DFT results

| Formula | Symmetry | System | Functional | Volume [Å3/atom] | expt. |
|---|---|---|---|---|---|
| monoclinic BaSrPb4Te6 | No. 12 | - | PET-OMat-S (machine-learned potential) | 37 | - |
| tetragonal CuIn2AsSe2 | No. 119 | - | HSE06 | 26 | - |
| VRu2Zn | P4/mmm | - | LDA | 13 | - |
| orthorhombic CsTe | No. 55 | - | r2SCAN | 46 | - |
| Zn3IrAu2 | P4/mmm | - | r2SCAN | 15 | - |
| RuSi2 | Fm-3m | - | MACE-MPA-0 (machine-learned potential) | 15 | - |
| indium antimonide | - | - | LAK | 38 | volume 34.12 Å³/atom (diffraction) |
| cubic Ti3In | No. 223 | - | PBEsol | 17 | - |
| orthorhombic cyanogen | No. 61 | at 4 GPa | rVV10 | 13 | - |
| NiAlGe | F-43m | +1.6% uniaxial strain along [110] | HSEsol | 14 | - |
| tetragonal YIn2GaN4 | No. 111 | - | TM | 15 | - |
| tetragonal Hf3Zn2In | No. 123 | -0.5% uniaxial strain along [001] | PET-OMat-S (machine-learned potential) | 19 | - |
| Au2CdGeSe2S2 | P1 | - | MACE-MPA-0 (machine-learned potential) | 27 | - |
| ZnHgSeTe | P3m1 | +1.5% biaxial strain in the (001) plane | r2SCAN | 30 | - |
| rock-salt CdS | Fm-3m | - | SCAN+rVV10 | 20 | CdS (F-43m): volume 24.81 Å³/atom (diffraction) |
| rhombohedral Cs2Pb2O3 | No. 166 | - | GAM | 30 | - |